PET-OMAD-S (machine-learned potential) run on B2 NiAl (Pm-3m) finished: Poisson's ratio (Hill average) = 0.325, longitudinal speed of sound in a polycrystal = 6.262 km/s, transverse speed of sound in a polycrystal = 3.186 km/s, elastic Debye temperature = 467.8 K; vs expt.: Poisson's ratio = 0.318 (ultrasonic pulse-echo)